First-principles data

Formula	Symmetry	System	Theory	Result	measured
AlGa$_{4}$InP$_{6}$	Pmm2, #25	+3% uniaxial strain parallel to [001]	DFT (r2SCAN)	calculated smallest direct gap 1.912 eV	-
YOI	R$\bar{3}$m, #166	-	r2SCAN+D3(BJ)	calculated smallest direct gap 2.820 eV	-
SnPb$_{7}$Se$_{8}$	Fm$\bar{3}$m, #225	(001) plane strained biaxially by +0.5%	hybrid DFT (HSE06)	calculated smallest direct gap 0.391 eV; energy relative to the unstrained cell 0.566 meV/atom; mean in-plane stress, positive in tension 0.659 GPa	-
SnLi$_{2}$Se$_{2}$Te	Cmc2$_{1}$, #36	at p = 0.5 GPa	r2SCANh	calculated smallest direct gap 2.682 eV	-
BaTl2Se2O8	R-3m	-	DFT (PBEsol)	calculated smallest direct gap 3.730 eV	-
Pb2HfSe4	I4/mmm	-	hybrid DFT (HSE06)	calculated smallest direct gap 0.874 eV	-
CaZnSeTe	R3m	-	DFT (r2SCAN)	calculated smallest direct gap 0.688 eV	-
SbSeBr	P3m1, #156	-	DD-RSH-CAM	calculated smallest direct gap 1.510 eV; median energy of the optical transitions 4.246 eV	-
C$_{9}$H$_{5}$N	P$\bar{1}$, #2	(001) plane strained biaxially by -0.75%	r2SCAN+D3(BJ)	calculated smallest direct gap 3.147 eV	-
Cd2Hg3ZnS6	Cm	at 8 GPa	hybrid DFT (HSE06)	calculated smallest direct gap 1.547 eV	-
GaCuSr$_{2}$O$_{3}$S	P4/nmm, #129	-	WC	calculated smallest direct gap 0.624 eV	band gap 2.43 eV (powder, diffuse reflectance)
C$_{4}$H$_{5}$NO$_{4}$S	P$\bar{1}$, #2	+2% biaxial strain parallel to (100), zero out-of-plane strain	r2SCAN+D3(BJ)	calculated smallest direct gap 4.054 eV	-
ZrGeO4	I41/a	+6.75% shear strain between [100] and [001]	vdW-DF	calculated smallest direct gap 4.029 eV	-
Sn$_{2}$PbCa$_{3}$O$_{9}$	P$\bar{3}$m1, #164	-	M06-SX	calculated smallest direct gap 3.109 eV	-
MoZnH$_{6}$	R$\bar{3}$m, #166	-	N12	calculated smallest direct gap 0.563 eV	-
Zn$_{2}$BeCaS$_{4}$	I$\bar{4}$2m, #121	-	DFT (r2SCAN)	calculated smallest direct gap 2.844 eV	-
Pb$_{3}$O$_{4}$	Pbam, #55	+1% biaxial strain parallel to (001), zero out-of-plane strain	HSE12s	calculated smallest direct gap 2.747 eV; hole mass (harmonic mean over directions) 0.712 m_e	-
In$_{2}$STe$_{2}$	C2/m, #12	-	HSE06+D3(BJ)	calculated smallest direct gap 2.090 eV	-
SnPbLi$_{2}$S$_{2}$Se$_{2}$	P2, #3	(001) plane strained biaxially by +1.5%	hybrid DFT (HSE06)	calculated smallest direct gap 2.862 eV; energy relative to the unstrained cell 1.233 meV/atom; mean in-plane stress, positive in tension 0.805 GPa	-
CuPN$_{2}$	I$\bar{4}$2d, #122	(100) plane strained biaxially by +1.6%	DD-PBE0	calculated smallest direct gap 3.553 eV	-
CH$_{4}$N$_{2}$Se	Pmc2$_{1}$, #26	-	HSE06+D3	calculated smallest direct gap 4.026 eV; hole mass (harmonic mean over directions) 1.115 m_e	-
MgCd3Se4	P21/m	on the lattice of MgCd3S4	hybrid DFT (HSE06)	calculated smallest direct gap 0.936 eV	-
Al$_{2}$GeS	I$\bar{4}$2d, #122	-	DFT (r2SCAN)	calculated smallest direct gap 1.829 eV	-
C$_{6}$H$_{11}$NSe$_{5}$	P1, #1	-	HSE06+D3	calculated smallest direct gap 2.442 eV	-